DFT results

crystal	symmetry	case	functional	remark	result	measured
SiGe2P4	Fd-3m	-	HSE06	-	compression modulus 101 GPa	-
ScRhAu2	No. 123	-	TM	-	mean atomic volume 16.4 A^3/atom	-
NbMoAl6	P4/mmm	-	GGA-PBEsol	-	mean atomic volume 15.2 A^3/atom	-
Cu2Bi2O2SSe	No. 99	under uniaxial strain of -1.2% in the [001] direction	rVV10	-	theoretical band gap 0.36 eV	unstrained BiCuOS0.5Se0.5 (alloy, P4/nmm): band gap 0.89 eV (infrared diffuse reflectance)
Mg2Cd3S4Te	No. 160	-	LDA	doubtful: the gap is so narrow that the bands may be inverted	me* 0.13 m₀	-
TiReSn2S8	No. 12	-	HSE06	without LO-TO splitting	highest optical phonon frequency at Γ 371 cm^-1	-
Sc7AlN8	No. 123	-	HSE06	-	theoretical smallest direct gap 0.959 eV	-
Au3Ag3Al2	No. 189	-	EAM (force field)	-	VRH shear modulus G 14.02 GPa; aggregate Young's modulus Y (VRH) 40.15 GPa; elastic stiffness constant C11 104.5 GPa; elastic stiffness constant C12 96.22 GPa; elastic stiffness constant C13 78.90 GPa; elastic stiffness constant C33 178.0 GPa	-
GaBAs2	R3m	+0.5% biaxial strain in the (10-10) plane	r²SCAN	-	theoretical band gap 0.55 eV	-
Mg3RhCu2	P4/mmm	-	PET-OMAD-S (machine-learned potential)	-	ΔHf -0.20 eV/atom	-
FeCoSi2	No. 123	-	GGA-PBEsol	-	electronic density of states near the Fermi level (within about 0.2 eV) 0.549 states/eV per atom; average vF 2.724 10⁵ m/s; spin polarization near the Fermi level 53.56 %; VRH shear modulus G 69.65 GPa; aggregate Young's modulus Y (VRH) 190.7 GPa; elastic stiffness constant C11 329.6 GPa	-
ilmenite-type CoMnO3	-	-	GGA-PBEsol	-	mean atomic volume 9.1 A^3/atom	-
RaCd2Sb2	No. 164	-	r2SCAN-L	-	mean atomic volume 34.1 A^3/atom	-
KLaO2	No. 166	-	LDA	-	theoretical band gap 3.48 eV	-
SrInGaSe4	No. 23	-	GGA-PBEsol	-	isotropic aggregate VP 3.333 km s⁻¹; polycrystalline shear wave velocity 1.919 km s⁻¹; Debye temperature from elastic wave velocities 211.3 K	-
nickel nitride	No. 187	-	PET-OMat-S (machine-learned potential)	-	VRH shear modulus G 89.56 GPa; aggregate Young's modulus Y (VRH) 235.6 GPa; elastic stiffness constant C11 340.7 GPa; elastic stiffness constant C12 157.8 GPa; elastic stiffness constant C13 137.7 GPa; elastic stiffness constant C33 362.2 GPa	-
MgCu2SnSe4	No. 111	-	PET-OMat-S (machine-learned potential)	without LO-TO splitting	highest optical phonon frequency at Γ 295 cm^-1	-
magnesium telluride	No. 8	-	PET-OMat-S (machine-learned potential)	-	mean atomic volume 34.5 A^3/atom	MgTe (P63mc): volume 32.42 Å³/atom (diffraction)
AuGaSSe	No. 8	-	HSE06+D3(BJ)	-	theoretical band gap 0.00 eV	-
GeSi3	No. 115	+1.5% [100]/[001] shear strain	GFN1-xTB (tight binding)	-	strain energy 0.832 meV/atom; shear stress 0.788 GPa	-
Ba2SrPbTe3S	No. 6	-	LDA (VWN)	-	theoretical band gap 1.91 eV	-
FeCoB2	No. 44	-	GGA-PBEsol	without LO-TO splitting	highest optical phonon frequency at Γ 900 cm^-1	-
SrLiBi	P-6m2	-	HISS+SOC	without LO-TO splitting	highest optical phonon frequency at Γ 362 cm^-1	-
Ba3CaSe4	No. 65	-	LDA	-	mean clamped-ion dielectric constant 5.808; static refractive index n(0) averaged over directions 2.410	-
Sc6Sb2PS3	C2/m	-	OFR2	-	mean atomic volume 20.0 A^3/atom	-
Hf3ZrN2	No. 38	fixed ZrTi3N2 cell	GGA-PBEsol	without LO-TO splitting	highest optical phonon frequency at Γ 796 cm^-1	-
VPb2I6	No. 12	-	r2SCAN+rVV10	-	wavenumber of the lowest-lying optical phonon at the Brillouin zone centre (negative if imaginary) 14.00 cm^-1	-
In5P2AsN2	No. 160	-	MACE-MPA-0 (machine-learned potential)	-	VRH shear modulus G 27.56 GPa; aggregate Young's modulus Y (VRH) 73.21 GPa; elastic stiffness constant C11 114.4 GPa; elastic stiffness constant C12 50.66 GPa; elastic stiffness constant C13 44.89 GPa; elastic stiffness constant C33 129.6 GPa	-
SnGe2Si5	No. 25	-	MACE-MPA-0 (machine-learned potential)	-	mean atomic volume 22.8 A^3/atom	-
Ge3Si5	I-42m	-	r2SCAN+rVV10	-	theoretical smallest direct gap 0.789 eV	-
TaVS5	No. 2	-	PET-MAD-S 1.6 (machine-learned potential)	without LO-TO splitting	highest optical phonon frequency at Γ 462 cm^-1	-
TiNiSi4	No. 123	(100) in-plane biaxial strain of -1.6%	r²SCAN	-	electrical resistivity at 300 K 15.7 μΩ·cm	-